{"compound": "ellisite (Tl3AsS3)", "space_group": "R3m", "system": "at 2 GPa", "method": "DFT (PBE)", "atomic volume [A^3/atom]": 26.4, "experimental value": "Tl3AsS3 (R3m) at ambient pressure: volume = 26.41 Å³/atom (diffraction)"}
{"compound": "SnGeSi", "space_group": "Cm", "system": "+0.8% biaxial strain in the (100) plane", "method": "optB88-vdW", "atomic volume [A^3/atom]": 27.1}
{"compound": "rhombohedral ZrSiC2", "space_group": "#160", "method": "PET-OMat-S (machine-learned potential)", "atomic volume [A^3/atom]": 13.6}
{"compound": "trigonal BAlAsSb", "space_group": "#156", "method": "DFT (PBEsol)", "atomic volume [A^3/atom]": 20.4}
{"compound": "monoclinic Li5TaO5 (lithium tantalum oxide)", "space_group": "#12", "system": "-0.8% uniaxial strain parallel to [100]", "method": "PET-MAD-S 1.6 (machine-learned potential)", "atomic volume [A^3/atom]": 9.6}
{"compound": "beta-PtO2", "space_group": "Pnnm", "system": "+2.4% biaxial strain in the (001) plane", "method": "DFT (PBEsol)", "atomic volume [A^3/atom]": 10.9}
{"compound": "GeSi9C2", "space_group": "Pm", "system": "-1% uniaxial strain along [100]", "method": "PET-OMAD-S (machine-learned potential)", "atomic volume [A^3/atom]": 16.2}
{"compound": "orthorhombic MgZn3O4 (magnesium zinc oxide)", "space_group": "#25", "system": "+0.8% uniaxial strain parallel to [100]", "method": "r2SCAN meta-GGA", "atomic volume [A^3/atom]": 11.9}
{"compound": "rhombohedral Si5Ge3Sn2", "space_group": "#160", "system": "(0001) biaxial strain, ε = -0.75%", "method": "DFT (PBE)", "atomic volume [A^3/atom]": 23.9}
{"compound": "rhombohedral Ta2Nb3N5 (tantalum niobium nitride)", "space_group": "#166", "system": "20 GPa", "method": "LAK", "atomic volume [A^3/atom]": 10.4}
{"compound": "tetragonal HfZr2Nb2N5 (hafnium zirconium niobium nitride)", "space_group": "#107", "method": "SevenNet-l3i5 (machine-learned potential)", "atomic volume [A^3/atom]": 11.7}
{"compound": "monoclinic B2NP", "space_group": "#8", "system": "+2.4% uniaxial strain parallel to [001]", "method": "GFN1-xTB (tight binding)", "atomic volume [A^3/atom]": 9.9}
{"compound": "monoclinic scandium orthotantalate", "space_group": "#7", "system": "12 GPa", "method": "SevenNet-l3i5 (machine-learned potential)", "atomic volume [A^3/atom]": 10.4}
{"compound": "double perovskite caesium silver antimony chloride", "system": "-2% uniaxial strain parallel to [001]", "method": "DFT (PBE)", "atomic volume [A^3/atom]": 31.7, "experimental value": "unstrained Cs2AgSbCl6 (Fm-3m): volume = 30.32 Å³/atom (213 K, diffraction)"}
{"compound": "WC-type tantalum monoarsenide", "system": "(0001) biaxial strain, ε = -3%", "method": "rSCAN", "atomic volume [A^3/atom]": 16.7}
{"compound": "hexagonal trilithium phosphide", "system": "(11-20) biaxial strain, ε = +1%", "method": "r2SCAN meta-GGA", "atomic volume [A^3/atom]": 15.1, "experimental value": "unstrained Li3P (P63/mmc): volume = 14.63 Å³/atom (167 K, diffraction)"}
{"compound": "La2Mn2O3Se2", "space_group": "I4/mmm", "system": "-1% uniaxial strain along [100]", "method": "r2SCAN meta-GGA", "atomic volume [A^3/atom]": 17.9}
{"compound": "Cs2RbBiF6", "space_group": "Fm-3m", "method": "AM05", "atomic volume [A^3/atom]": 24.2, "experimental value": "volume = 22.96 Å³/atom (diffraction)"}
{"compound": "Ni2In-type Cu2In", "system": "10 GPa", "method": "DFT (PBE)", "atomic volume [A^3/atom]": 14.3}
{"compound": "orthorhombic EuPtAlZn2 intermetallic", "space_group": "#44", "method": "DFT (PBEsol)", "atomic volume [A^3/atom]": 18.7}
{"compound": "orthorhombic HTiS2", "space_group": "#63", "method": "DFT-LDA", "atomic volume [A^3/atom]": 14.2}
{"compound": "BSnN2Cl", "space_group": "I-4m2", "method": "DFT (PBEsol)", "atomic volume [A^3/atom]": 13.4}
{"compound": "KNaO", "space_group": "F-43m", "system": "at 20 GPa", "method": "DFT (PBEsol)", "atomic volume [A^3/atom]": 13.5}
{"compound": "orthorhombic YHfCoNi intermetallic", "space_group": "#26", "system": "+2.4% uniaxial strain parallel to [100]", "method": "PET-MAD-S 1.6 (machine-learned potential)", "atomic volume [A^3/atom]": 17.6}
{"compound": "orthorhombic TmRe2Fe10 intermetallic", "space_group": "#71", "method": "DFT (PBE)", "atomic volume [A^3/atom]": 13.0}
{"compound": "Cd3Be3S5Se", "space_group": "P3m1", "method": "DFT (PBEsol)", "atomic volume [A^3/atom]": 19.7}
{"compound": "orthorhombic VWN2 (vanadium tungsten nitride)", "space_group": "#25", "method": "DFT (PBE)", "atomic volume [A^3/atom]": 9.5}
{"compound": "GeSiO4", "space_group": "P21", "system": "+1% uniaxial strain along [100]", "method": "r2SCAN meta-GGA", "atomic volume [A^3/atom]": 15.6}
{"compound": "YB6", "space_group": "Pm-3m", "method": "DFT (PBEsol)", "atomic volume [A^3/atom]": 9.8}
{"compound": "orthorhombic MnPdCoNi5 intermetallic", "space_group": "#25", "method": "DFT (PBEsol)", "atomic volume [A^3/atom]": 11.2}
{"compound": "MgCr2O4", "space_group": "Fd-3m", "system": "at 5 GPa", "method": "DFT (PBE)", "atomic volume [A^3/atom]": 10.4, "experimental value": "MgCr2O4 (Fd-3m) at ambient pressure: volume = 10.32 Å³/atom (293 K, diffraction)"}
{"compound": "rhombohedral Au2AgSn3 intermetallic", "space_group": "#167", "method": "SevenNet-0 (machine-learned potential)", "atomic volume [A^3/atom]": 23.9}